Task: estimate the DFT-r2SCAN result for cubic Fe8MnTa7Sb8 (F-43m, no. 216).
Answer: atomic volume 17.2 Å3/atom

Task: estimate the phonons alone in r²SCAN, at 300 K result for cubic GaMg3N (Pm-3m, no. 221) (spin-orbit: if heavy).
Answer: phonon-limited electrical resistivity at 300 K 13.40 μΩ-cm and r2SCAN electron mean free path at 300 K, including any spin-orbit correction 12.7 nm

Q: What does DFT-r2SCAN give for hexagonal RuReB2 (P-6m2, no. 187)?
A: The ΔEf is -0.29 eV atom⁻¹.

Task: estimate the DFT-r2SCAN result for monoclinic Pt3CoO6 (P2_1/m, no. 11).
Answer: magnetization M 0.00 μB/atom

Task: estimate the DFT-r2SCAN result for monoclinic NiLuC2 (Cm, no. 8).
Answer: shear elastic modulus 111 GPa and modulus of elasticity 275 GPa

Task: estimate the perturbation theory (r²SCAN) result for NaYSnTe3 (C2/m) (temperature: 600, bands: hse06, carriers: holes, doping: 19).
Answer: AMSET input high-frequency relative permittivity 14.5

Q: What does r²SCAN+rVV10 give for CH2O2F2·HF (P21)?
A: The magnetization M is 0.00 μB/atom.

Q: What does DFT-r2SCAN give for hexagonal Ga2In2GeO5N2 (P6_3mc, no. 186)?
A: The D_calc is 6.65 g/cm³, the formation energy with respect to competing phases is 52 meV per atom and the cohesive energy per atom is 4.58 eV atom⁻¹.

Q: What does DD-r²SCANH with spin-orbit coupling give for tetragonal Sn2CdBeP4 (I-4, no. 82)?
A: The lowest direct band-to-band transition energy minus band gap in DD-r2SCANH is 0.02 eV.

Q: What does DFT-HSE06 give for Ni2O3 (C2/m)?
A: The atomic volume is 10.1 Å3/atom.

Task: estimate the DFT-HSE06 result for orthorhombic CrYS3 (Pnma, no. 62).
Answer: theoretical bandgap 1.34 eV

Q: What does DFT-r2SCAN give for tetragonal Ga4Cd2SiP4S4 (P-4, no. 81)?
A: The atomic volume is 21.5 Å3/atom.

Task: estimate the DFT-r2SCAN result for fluorite-type Sn2Pt(2 1 1) surface.
Answer: surface energy σ 0.72 J/m²

Task: estimate the DFT-r2SCAN result for monoclinic Hf2Sc4Si6O19N2 (C2/m, no. 12).
Answer: ΔEf -3.21 eV atom⁻¹

Task: estimate the the bands' velocities (r²SCAN, with PBEsol's spin-orbit correction) result for NbO-type WN (spin-orbit: if heavy).
Answer: unscreened free-carrier plasma energy (r2SCAN meta-GGA, any SOC correction included) 5.42 eV

Task: estimate the DFT-HSE06 result for orthorhombic CdBaO2 (Pnma, no. 62).
Answer: ΔEf -1.84 eV atom⁻¹

Task: estimate the DFT-r2SCAN result for cubic Sn2Al3LaO8 (Pn-3m, no. 224).
Answer: bulk elastic modulus 103 GPa

Task: estimate the Boltzmann equation in the hybrid HSE06 result for spinel In2MnO4 (temperature: 300) (remark: without scattering by spins).
Answer: Tr(κph)/3 at 300 K at the HSE06 level 19.2 W/(m·K), HSE06 Boltzmann-transport lattice thermal conductivity κl along the poorest-conducting direction at 300 K 19.18 W/(m·K) and lattice thermal conductivity anisotropy ratio κ_max/κ_min at 300 K (BTE, HSE06) 1.00

Task: estimate the DFT-HSE06 result for orthorhombic ScOBr (Pnma, no. 62).
Answer: theoretical bandgap 4.60 eV

Task: estimate the DFT-r2SCAN result for monoclinic BaS8 (C2, no. 5).
Answer: mean sound velocity (Debye average) 1.81 km/s, fastest elastic wave speed in any crystal direction 3.61 km/s, slowest speed of sound in any crystal direction 1.24 km/s, acoustic impedance Z (polycrystal) 7.8 MRayl and Cahill–Watson–Pohl κL,min at T = 300 K 0.37 W/(m·K)

Task: estimate the a thermal average over PBEsol's bands (fitted to HSE06's, with spin-orbit coupling) result for W4Te2Se3S3 (R3m) (carriers: holes).
Answer: conductivity effective mass of holes from the HSE06 band structure 0.861 m_e

Q: What does strained cells' levels (r²SCAN, without spin-orbit coupling) give for orthorhombic Nb2BaTe4 (Pbcm, no. 57) (temperature: 600, bands: hse06, carriers: holes, doping: 19)?
A: The hole deformation potential is 1.5 eV.

Task: estimate the r²SCAN+rVV10 result for CaIn3N4 (P-43m).
Answer: atomic volume 16.3 Å3/atom

Q: What does DFT-r2SCAN give for tetragonal Al4FeN5 (I-4, no. 82)?
A: The D_calc is 3.64 g/cm³, the formation energy with respect to competing phases is 77 meV per atom and the cohesive energy per atom is 5.56 eV atom⁻¹.

Q: What does r²SCAN+rVV10 give for orthorhombic IrZnSbS2 (Pca2_1, no. 29)?
A: The bulk elastic modulus is 124 GPa.

Task: estimate the DFT-r2SCAN result for SrGeO3 (P-1).
Answer: theoretical Eg^dir 4.13 eV
Experiment gives SrGeO3 (cubic perovskite, Pm-3m) a smallest direct gap of 3.5 eV.

Task: estimate the r²SCAN, from the Fermi surface result for cubic CdPd2Ti3O (Fd-3m, no. 227).
Answer: direction-averaged plasma frequency 2.02 eV

Task: estimate the DFT-r2SCAN result for the (011) surface of Ba2TiO4 (P21/c).
Answer: surface energy σ 0.70 J/m²

Q: What does Boltzmann equation in PET-MAD, on a structure that the potential relaxed and DFT didn't give for orthorhombic ScCa2KO4 (Cmmm, no. 65) (temperature: 300, grain: 20)?
A: The orientationally averaged lattice thermal conductivity κ_lat with grain-boundary scattering (d = 20 nm, T = 300 K, ML potential, BTE) is 4.36 W/(m·K).

Q: What does r²SCAN+rVV10 give for tetragonal AlGa3Au3CuTe8 (P-4, no. 81)?
A: The theoretical bandgap is 0.33 eV.

Q: What does DFT-PBEsol give for rhombohedral La2SrSi2S2(01-15) surface (R-3m, no. 166)?
A: The surface energy σ is 0.93 J/m².

Task: estimate the DFT-HSE06 result for orthorhombic Ti2SrO5 (Cmmm, no. 65).
Answer: theoretical bandgap 2.91 eV